Computed values

21R-carborundum, under uniaxial strain of -1% in the [1-100] direction | PBEsol | lattice constant a 3.059 Å | lattice constant c 52.94 Å | density 3.238 g/cm³ | mean distance to the nearest neighbour 1.877 Å | shortest distance from Si to its first shell of neighbours 1.876 Å | longest distance from Si to its first shell of neighbours 1.893 Å [lab value: unstrained SiC (21R, R3m): a = 3.079, c = 52.89 Å; unstrained SiC (4H, P63mc): density = 3.2 g/cm³]
FeSn2 (I4/mcm), spins alternating (110) planes | PBEsol | density of states within about 0.4 eV of the Fermi level 0.544 states/eV per atom | largest spin moment on one atom 1.658 μB | energy relative to the ferromagnetic start -32.96 meV per Fe atom [lab value: FeSn2 (tetragonal, I4/mcm): ordered moment = 1.6 μB (for Fe, neutron diffraction)]
AlGaSb2 (P3m1) | PBEsol | lowest optical phonon at the zone centre (negative if imaginary) 40.64 cm⁻¹
ReY3B7 (Cmcm), (001)-plane biaxial strain: -2.4% | PBEsol | density of states within about 0.4 eV of the Fermi level 0.287 states/eV per atom | energy relative to the unstrained cell 17.46 meV/atom | mean in-plane stress, positive in tension -10.19 GPa
ordered Ba0.5Sr0.5TiO3 (P4mm) | PBE0 | calculated band gap 4.02 eV [lab value: Ba0.5Sr0.5TiO3 (alloy, Pm-3m): band gap = 3.46 eV (film, optical absorption edge)]
ordered Mg0.2Hg0.8S (I-4), under uniaxial strain of -3% in the [110] direction | PBEsol | energy relative to the unstrained cell 2.434 meV/atom | uniaxial stress, positive in tension -0.979 GPa
ordered Mg0.5Zn0.5O (R-3m), (0001)-plane biaxial strain: -1% | PBEsol | energy relative to the unstrained cell 2.325 meV/atom | mean in-plane stress, positive in tension -3.726 GPa
Cd2Pt2RuCr (R3m) | PBE (remark: doubtful) | density 10.66 g/cm³ | mean distance to the nearest neighbour 2.668 Å | lattice constant a 4.354 Å | lattice constant c 21.86 Å | mean distance from the Ru site to its 10 nearest neighbours 2.934 Å
ilmenite cadmium metastannate (R-3) | LDA | calculated band gap 1.01 eV [lab value: band gap = 3.07 eV (ilmenite)]
CoNi2Al3 (P4/mmm), -1% biaxial strain in the (001) plane | PBEsol | volume 11.6 Å³ per atom
RuHfPb2O6 (I4/m), (110)-plane biaxial strain: +1.2% | CHGNet 0.3.0 (machine-learned potential) | volume 13.6 Å³ per atom
ordered Na0.8Li0.2Br (I4/mmm) | r²SCAN | formation energy -1.87 eV per atom